Simulation summary

* CaPb3O2Po2 (space group Imma, orthorhombic): PBEsol mean atomic volume 26.3 Å³/atom
* Y7Ni2Te2 (space group Imm2): HISS calculated E_gap 0.00 eV
* VP2S6 (space group R3, rhombohedral), freestanding sheet, layer count 2: r²SCAN+D3(BJ) cleavage energy 0.32 J/m²
* Mg2Si (magnesium silicide) (space group Fm-3m, cubic): r2SCAN mean atomic volume 21.1 Å³/atom; vs experimental value: volume 21.22 Å³/atom (diffraction)
* Y2CoNiB2N2 (space group P-4m2, tetragonal), B_{N}^0 defect, relative to the pure elements, supercell of 32 atoms: HSE06 (remark: doubtful: it includes the strain energy of another functional's geometry) E_form 3.38 eV
* Cu3Nb2O8 (001) (space group P-1, triclinic), film thickness 11.5 Å: r2SCAN (remark: not the ground state) average nearest-neighbour interatomic distance 1.881 Å, film thickness t from the outermost nuclear positions 11.62 Å, minimum distance between any two atoms 1.814 Å
* MoIr3 (space group P63/mmc, hexagonal), Pt_{Ir} defect, site fraction 1/18: HISS mean density of states in a window of roughly ±0.4 eV centred on EF 0.463 states/eV per atom
* Ba2FeGe2O7 (space group P-421m): HISS (remark: doubtful) calculated widest band gap in the vicinity of the Fermi level 3.581 eV
* Rh3Bi2S2 (space group R-3m, rhombohedral), Va_{Rh}^0 defect, relative to the pure elements, supercell of 28 atoms: WC (remark: doubtful: it includes the strain energy of another functional's geometry) E_form 0.33 eV
* RaWF6 (11-20) (space group R-3m, rhombohedral), film thickness 7.6 Å: r2SCAN E_surf 0.30 J/m²
* Ca3Pt4Ga2 (010) (space group C2/m, monoclinic), film thickness 4.2 Å: WC (remark: doubtful) mean density of states in a window of roughly ±0.2 eV centred on EF 0.445 states/eV per atom
* Y5PtZn4 (101) (space group P4/mmm, tetragonal), film thickness 3.5 Å: r2SCAN E_surf 1.38 J/m²
* Yb2CdS4 (space group I41/amd, tetragonal), Bi_{Cd} defect, site fraction 1/4: PBEsol (remark: doubtful) mean density of states in a window of roughly ±0.4 eV centred on EF 3.586 states/eV per atom
* InBi3Te4 (space group I4/mmm, tetragonal), Va_{In}^0 defect, 40-atom host supercell: PBEsol (remark: doubtful) mean density of states in a window of roughly ±0.4 eV centred on EF 0.492 states/eV per atom
* Cu4ZnGe (space group P-1, triclinic): PBEsol (remark: doubtful: the k-mesh, or the interpolation on it, may be too coarse) length of lattice vector a 2.709 Å, unit-cell parameter b 4.484 Å, c lattice constant 6.740 Å
* Tl2O2ClBr (space group Pmm2, orthorhombic), freestanding sheet, layer count 3: LAK (remark: doubtful) conduction band minimum below the vacuum level 7.02 eV
* W2Mo2GeSi7 (space group Cm, monoclinic), Va_{Mo}^0 defect, 36-atom host supercell: HSE06 mean density of states in a window of roughly ±0.4 eV centred on EF 0.088 states/eV per atom
* Na2Ti6O13 (space group C2/m), neutral Ti-on-Na antisite, 42-atom cell, from the pure elements: vdW-DF2 (remark: doubtful: it includes the strain energy of another functional's geometry) E_form 1.29 eV
* Ti2RuAl3 (space group P63/mmc), (10-10) surface, 8.8 Å film: r2SCAN mean density of states in a window of roughly ±0.2 eV centred on EF 0.982 states/eV per atom
* Ca2RhZn3, (10-10) film, about 9 Å thick (on the ordered crystal's own axes): r2SCAN E_vac − EF 2.60 eV
* Co2PtNi2 (001) (space group C2/m, monoclinic), film thickness 12.1 Å: HSEsol (remark: doubtful: the run may have ended in a false, metastable or unconverged electronic or spin state) E_vac − EF 4.09 eV
* BaPtTe (space group P63/mmc, hexagonal), O_{i}^0 defect, relative to the pure elements, supercell of 24 atoms: r2SCAN E_form -1.67 eV
* LaMnOTe2 (space group C2/m, monoclinic): mBEEF (remark: not the ground state; doubtful: the average over energy may be far from the value at the Fermi level itself, and can even change the other way) spin polarization ratio near the Fermi energy 69.65 %
* Zr4IrGa (space group I422, tetragonal), Zr_{Ir}^0 defect, relative to the pure elements, supercell of 24 atoms: MS-PBEl (remark: doubtful: it includes the strain energy of another functional's geometry) E_form 2.62 eV